ordered Zr₀.₇₅Hf₀.₂₅O₂ [P-4m2, No. 115]; PBE; theoretical Eg: 4.2 eV
Mg3Cd4HgSe8 [Pm], +1% biaxial strain in the (010) plane; B3LYP; theoretical Eg: 2.2 eV
α-stannous pyrophosphate, biaxially strained by -1.5% in the (001) plane; HSE06@PBE; theoretical Eg: 4.1 eV
cadmium fluoride [P4₂/mnm, No. 136]; HSE06@PBE; theoretical Eg: 4.8 eV; vs experimental value: CdF2 (Fm-3m): band gap 8.0 eV (approximate value)
OsSbS [P2₁/c, No. 14], uniaxially strained by +4.5% along [100]; PBEsol; theoretical Eg: 1.0 eV; vs experimental value: unstrained OsSbS (P21/c): band gap 1.2 eV (powder, 300 K, handbook value)
ordered Cd₀.₅Zn₀.₅S [P-4m2, No. 115], uniaxially strained by -4.5% along [100]; PBE+D3; theoretical Eg: 1.3 eV
hexagonal lanthanum oxide, biaxially strained by -1% in the (0001) plane; HSE06@PBE; theoretical Eg: 5.8 eV; vs experimental value: unstrained La2O3 (P-3m1): band gap 5.4 eV
BaAs₂ [P6/mmm, No. 191], constrained to the BaSi₂ lattice; PW91; theoretical Eg: 0.0 eV